DFT results

CdEuGeS4 in Ama2 by HSE06 → formation energy from the elements -1.10 eV per atom
Ni2Sc in Fd-3m by PBE+D3 → formation energy from the elements -0.55 eV per atom; vs expt.: formation enthalpy = -129 kJ/mol (powder, direct synthesis calorimetry)
manganese phosphorus trisulfide in C2/m by rev-vdW-DF2 → Mn spin moment 4.13 Bohr magnetons; vs expt.: ordered moment = 4.43 μB (for Mn, by neutron diffraction)
rutile-type magnesium hydride by B3LYP → length of lattice vector a 4.514 angstrom, unit-cell parameter c 2.988 angstrom; vs expt.: a = 4.501, c = 3.01 Å (α, rutile)
europium in Im-3m by HSE06+D3 → cell volume per atom 44.6 Å3/atom
senarmontite (antimony trioxide) by SCAN → formation energy from the elements -1.32 eV per atom; vs expt.: formation enthalpy = -344.3 kcal/mol for Sb4O6, or -1.493 eV/atom (senarmontite, 298 K)
wurtzite AlN in P63mc by r2SCANh (remark: without LO-TO splitting) → top zone-centre optical mode 750 cm^-1; vs expt.: AlN (F-43m): highest zone-centre phonon = 646 cm⁻¹ (film, infrared spectroscopic ellipsometry)
Ti3GeC2 MAX phase by r2SCAN0 (remark: the same as without the splitting, since it is a metal in r²SCAN0) → NAC-corrected ω_max at Γ 712 cm^-1
LaRhO3 in Pnma by B3LYP → calculated minimum direct band gap 2.42 eV; vs expt.: band gap = 1.35 eV
tetragonal AuCsCl3 perovskite in I4/mmm by SCAN → formation energy from the elements -1.29 eV per atom
NdTe2 in P4/nmm by LDA → cell volume per atom 28.9 Å3/atom; vs expt.: volume = 29.30 Å³/atom (diffraction)
diopside (calcium magnesium metasilicate) by PBEsol → single-crystal elastic constant C33 258 GPa, single-crystal elastic constant C44 75.3 GPa, single-crystal elastic constant C66 70.4 GPa
ferroelectric lithium tantalate, at the r2SCAN geometry by r2SCAN with independent particles and HSE06's gap, where absorption reaches 1 per μm → calculated Eg,opt 5.47 eV; vs expt.: band gap = 4.53 eV (powder, diffuse reflectance)
tetragonal lanthanum oxychloride by PBE0 → cell volume per atom 19.6 Å3/atom; vs expt.: volume = 19.47 Å³/atom (293 K, diffraction)
layered VLiO2 in R-3m by HSE06+D3 → calculated minimum direct band gap 2.98 eV
GaTb4SbS9 in Aea2 by PBE → formation energy from the elements -1.56 eV per atom
huntite-type gadolinium iron borate by vdW-DF-cx → length of lattice vector a 9.592 angstrom, unit-cell parameter c 7.549 angstrom; vs expt.: a = 9.52, c = 7.544 Å (trigonal huntite type, single crystal, 293 K, hexagonal setting, single-crystal X-ray diffraction)
yttrium gallium garnet (Y3Ga5O12) by PBE0 → length of lattice vector a 12.274 angstrom; vs expt.: a = 12.273 Å
CsTbCdSe3 in Cmcm by BLYP (remark: 4f levels left out) → calculated Eg 1.93 eV; vs expt.: band gap = 2.67 eV (single crystal, (010) face)
RhHf in Pm-3m by revPBE+D3 → Rh spin moment 0.00 Bohr magnetons
rhodochrosite (manganese carbonate) by PBEsol → formation energy from the elements -1.43 eV per atom; vs expt.: formation enthalpy = -213.9 kcal/mol (crystalline)
H4B2O4 in P21/c by r2SCAN+rVV10 → length of lattice vector a 7.065 angstrom, length of lattice vector b 7.616 angstrom, unit-cell parameter c 6.786 angstrom, β angle 113.33 deg
NdAlGe in I41md by r2SCAN+rVV10 → length of lattice vector a 4.250 angstrom, unit-cell parameter c 14.639 angstrom; vs expt.: a = 4.236, c = 14.657 Å (LaPtSi-type tetragonal, 300 K, powder XRD)
perovskite potassium nickel trifluoride by optB88-vdW → formation energy from the elements -2.42 eV per atom
alpha-diniobium carbide in Pnma by MS2 → length of lattice vector a 10.930 angstrom, length of lattice vector b 3.082 angstrom, unit-cell parameter c 4.965 angstrom
RbCaF3 in Pm-3m by optB86b-vdW → K0 53 GPa; vs expt.: bulk modulus = 50.33 GPa (perovskite, 298 K, adiabatic, ultrasonic pulse)
γ-CuI in F-43m by B3LYP → TD 174 K; vs expt.: Debye temperature = 181 K (zincblende)
CrBr3 in R-3 by r2SCAN+U+rVV10 → Cr spin moment 2.91 Bohr magnetons; vs expt.: ordered moment = 2.74 μB (for Cr, extrapolated to 0 K, by neutron diffraction, on a powder)
Cu3Ba2NaS5 in C2/m by r2SCAN → energy required to separate the solid into free neutral atoms 4.06 eV per atom
uranium tetraboride in P4/mbm by optB86b-vdW → length of lattice vector a 7.016 angstrom, unit-cell parameter c 3.943 angstrom; vs expt.: a = 7.075, c = 3.979 Å (UB4 type, X-ray diffraction)
rock-salt calcium selenide by PBEsol → K0 52 GPa; vs expt.: bulk modulus = 51 GPa
NbCsB2O6 in Pmn2_1 by HSEsol → formation energy from the elements -2.66 eV per atom